| formula | symmetry | case | measured | functional | remark | result |
|---|---|---|---|---|---|---|
| Au4NiPt5 | #123 | - | - | r2SCAN meta-GGA | doubtful | refractive index at 589 nm 2.108; extinction coefficient at 589 nm 4.163 |
| PtTa | #221 | - | - | r2SCAN meta-GGA | doubtful: two programs disagree under PBEsol | refractive index at 589 nm 0.658; refractive index at 193 nm 2.284; extinction coefficient at 193 nm 2.804 |
| GaFe6Ge | #187 | - | - | r2SCAN meta-GGA | doubtful: two programs disagree under PBEsol | refractive index at 589 nm 3.100; extinction coefficient at 589 nm 3.441; extinction coefficient at 193 nm 1.869 |
| Ca2SrTeN4 | #31 | - | - | r2SCAN meta-GGA | doubtful: two programs disagree under PBEsol | refractive index at 589 nm 2.347 |
| SnHgAg2S3Se | #6 | - | - | MS0 | doubtful | refractive index at 589 nm 2.512 |
| AlCuIrZr | #215 | - | - | r2SCAN meta-GGA | doubtful: two programs disagree under PBEsol | refractive index at 589 nm 3.171 |
| Nb (niobium) | - | biaxial ε_∥ = +0.8%, (110) plane | unstrained Nb (Im-3m): refractive index = 2.26 (at 472 nm, bulk sample) | r2SCAN meta-GGA | doubtful: two programs disagree under PBEsol | refractive index at 589 nm 2.961 |
| MoCl3 (molybdenum trichloride) | #221 | at 1.5 gigapascals | - | GGA-PBEsol | - | refractive index at 589 nm 0.294; refractive index at 193 nm 1.292 |
| Cs2GeClBr3 | #71 | - | - | GGA-PBEsol | - | refractive index at 589 nm 2.406; refractive index at 193 nm 1.967; extinction coefficient at 193 nm 0.700 |
| MoTe2 | P-6m2 | at 2 GPa | MoTe2 (2H, P63/mmc) at ambient pressure: refractive index = 4.84 (at 1550 nm, in the basal plane, spectroscopic ellipsometry) | evGW0@PBEsol | doubtful | refractive index at 589 nm 4.848 |
| LaSbS | #129 | - | - | GGA-PBEsol | doubtful | refractive index at 589 nm 2.406; extinction coefficient at 589 nm 1.737 |
| CuMgSTe | #123 | at 4.5 gigapascals | - | MS-B86bl | - | refractive index at 589 nm 1.457; extinction coefficient at 589 nm 0.931; refractive index at 193 nm 2.178; extinction coefficient at 193 nm 1.847 |